Calculated properties

rhombohedral Ba$_2$Pt$_3$ intermetallic (space group R$\bar{3}$m) by r²SCAN → bulk modulus 69 GPa
B2 SmZn by r²SCAN (remark: 4f moments left out; the magnetic order is undecided) → net magnetic moment 0.1 μB per atom [experiment: saturation moment per atom 0.0275 μB (spontaneous magnetization, magnetic measurements)]
2H-WS2 (space group P63/mmc) by r²SCAN+rVV10 → bulk modulus 61 GPa [experiment: bulk modulus 61 GPa]
CaCo2Si3 (space group Cmcm), (111) surface, no spin by r²SCAN → surface energy 1.6 J/m²
orthorhombic Pd$_3$CuGa intermetallic (space group Cmcm) by r²SCAN+rVV10 → shear modulus 54 GPa, Young's modulus 147 GPa
hexagonal Cu$_3$Ga intermetallic (space group P6$_3$/mmc), (10$\bar{1}$0) facet by r²SCAN (remark: on (10−10), O next to Cu and Ga, H to Cu) → energy of H2O's fragments side by side in r2SCAN -0.42 eV
triclinic Sr$_3$Ga$_3$N$_5$ (strontium gallium nitride) (space group P$\bar{1}$) by r²SCAN → calculated least direct gap 1.89 eV
tetragonal Zn$_3$P$_2$S$_8$ (space group P$\bar{4}$n2) by HSE → calculated band gap 3.5 eV [experiment: band gap 3.12 eV (optical)]
NiIr3 (space group I4/mmm), dilute Cr solute by r²SCAN → heat of solution of Cr -0.89 eV, heat of solution of Cr at saturation 0.23 eV, change of volume by one atom of Cr 1.2 Å³
Al$_{3}$Ni$_{2}$Er (space group P6/mmm, no. 191), Cl interstitial by r²SCAN (remark: 4f moments left out) → change of the cell's net moment with one Cl atom added 0.00 μB
tetragonal In$_2$GeS (space group I$\bar{4}$2d) by HSE → calculated least direct gap 0.69 eV
Ga2GeI8 (space group C2/m), (110) surface by r²SCAN+rVV10 → ionization potential 6.4 eV
As2OS2 (space group P4/nmm) by r²SCAN+rVV10 → volume 17 Å³ per atom
hexagonal VGe$_2$ (vanadium digermanide) (space group P6$_2$22), (11$\bar{2}$0) facet by GGA-PBEsol → surface energy 1.6 J/m²
monoclinic Ga$_5$As$_3$Te$_3$ (space group Pc) by the study of doping limits (r²SCAN+rVV10, against HSE06's band edges) → p-type doping limit above the valence-band top -0.38 eV, n-type doping limit below the conduction-band bottom 0.08 eV, higher doping limit 0.08 eV
triclinic Sr$_8$Ga$_{16}$S$_{31}$ (strontium gallium sulfide) (space group P1) by HSE → calculated band gap 2.8 eV
rhombohedral Ag$_3$BiTe$_4$ (silver bismuth telluride) (space group R3m), (01$\bar{1}$5) facet by r²SCAN+rVV10 (remark: perhaps lowered by a distortion) → surface energy 0.3 J/m²
cubic Bi$_2$Os$_2$O$_7$ (bismuth osmium oxide) (space group Fd$\bar{3}$m), (110) facet by r²SCAN → surface energy 0.9 J/m²
tetragonal YZr$_2$Ga intermetallic (space group P4/mmm) by r²SCAN+rVV10 → shear modulus 44 GPa, Young's modulus 112 GPa
orthorhombic NdFeRu intermetallic (space group Imma), (211) facet by r²SCAN+rVV10 → surface energy 1.8 J/m²
Na3MoN3 (space group Cc) by r²SCAN → net magnetic moment 0.0 μB per atom
tetragonal AgAlGeSe$_4$ (space group I$\bar{4}$) by r²SCAN+rVV10 → volume 25 Å³ per atom
CrB-type yttrium monosilicide (space group Cmcm) by a learned potential, Reuss's bound at 300 K, on a structure that the potential relaxed and DFT didn't → Reuss bulk modulus at 300 K by a learned potential 94.5 GPa
TmZr5 (space group P-62m), (0001) surface, slab: large by RPBE → adsorption energy of OH by RPBE -2.21 eV
tetragonal Pb$_7$CdAl$_{16}$Te$_{32}$ (lead cadmium aluminum telluride) (space group I422) by HSEsol → volume 31 Å³ per atom
SrZrSiO5 (space group C2/c) by r²SCAN+rVV10 → mean surface energy of the equilibrium shape 1.26 J/m², share of the equilibrium shape on its main form of face 31 %, flatness of the equilibrium shape 1.72, elongation of the equilibrium shape 1.01, sphericity of the equilibrium shape 0.89, formation energy of a 5 nm particle -3.335 eV per atom
Cu3O2(BO3) (space group P21/c) by r²SCAN → largest atomic moment 0.59 μB, magnetisation 0.00 T, lead of parallel spins over the best other order -14 meV per magnetic atom
Na2SiO3 (space group Cmc21), neutral Si vacancy by r²SCAN → change of the net moment by a vacancy 2 μB
monoclinic Lu$_{15}$AlO$_{16}$Se$_8$ (space group Cm) by r²SCANh → volume 16 Å³ per atom
monoclinic HfZr$_{32}$Te$_{31}$ (hafnium zirconium telluride) (space group Cm) by r²SCAN → net magnetic moment 0.0 μB per atom
orthorhombic ordered BaTe$_{0.5}$Se$_{1.5}$ (space group Immm), neutral selenium vacancy by r²SCAN+rVV10 → change of the net moment by a vacancy 0.00 μB
triclinic Ca$_2$AlSnSi$_2$O$_9$F (space group P1), ion: H, by: interstitial, directions: 3 by r²SCAN (on a learned potential's structures, which DFT didn't relax again where its forces were small, with any size correction from that potential's own relaxations) → migration barrier for interstitial H in all three directions 1.153 eV